Computed values

## Rb2SiH5F (space group I4mm)
DFT (LDA) results
volume: 13.7 Å³ per atom

## tetragonal Rb3TcO4 (space group I-42m)
DFT-PBEsol results
mean electron mass: 1.46 electron masses

## rhombohedral cadmium chloride (CdCl2) (space group R-3m)
DFT (LDA) results
calculated smallest direct gap: 3.281 eV
experiment: band gap = 6.4 eV (single crystal, near-normal-incidence reflectance)

## bromoform (CHBr3) (space group P6_3), at 4.5 GPa
SevenNet-l3i5+D3(BJ) (machine-learned potential) results
lowest optical phonon at the zone centre (negative if imaginary): 28.62 cm⁻¹